Simulation summary

Sr2Au3Al4Sb in P-4m2 by r2SCAN → volume 22 Å³ per atom
La5PtTe4 in I4/mmm by r²SCAN+rVV10 → volume 33 Å³ per atom
NiCdPbO₄ in Imma, No. 74 by r²SCAN+U → volume 13 Å³ per atom
Pt₂HgSe₃ in P-3m1, No. 164 by r2SCAN → volume 22 Å³ per atom [observed: Pt2HgSe3 (C2/m): volume 23.82 Å³/atom (diffraction)]
CuRb₃Si₄ in Pmmn, No. 59 by r2SCAN → volume 31 Å³ per atom
Cr₂MgRaO₈ in P-3m1, No. 164 by r2SCAN → volume 16 Å³ per atom
Al₂Pt₃Ni in Cmmm, No. 65 by r2SCAN → volume 14 Å³ per atom
AuAgMg₃ in C2/m, No. 12 by r2SCAN → volume 19 Å³ per atom
Ti4Fe2O in Fd-3m by r2SCAN → volume 13 Å³ per atom [observed: volume 12.82 Å³/atom (diffraction)]
HgIn2Bi in Fm-3m by r²SCAN+rVV10 → volume 28 Å³ per atom
Sn15Os3O14 in Cm by r2SCAN → volume 17 Å³ per atom [observed: volume 16.86 Å³/atom (293 K, diffraction)]
Er2Pt in Pnma by r2SCAN → volume 24 Å³ per atom [observed: volume 23.92 Å³/atom (diffraction)]
FeBr2·4H2O in P21/c by r²SCAN+U+rVV10 → volume 11 Å³ per atom
GaIrMn in Pnma, No. 62 by r2SCAN → volume 14 Å³ per atom
OsK₂I₂Cl₄ in C2/m, No. 12 by r²SCAN+rVV10 → volume 30 Å³ per atom
Li5In4 in P-3m1 by r2SCAN → volume 19 Å³ per atom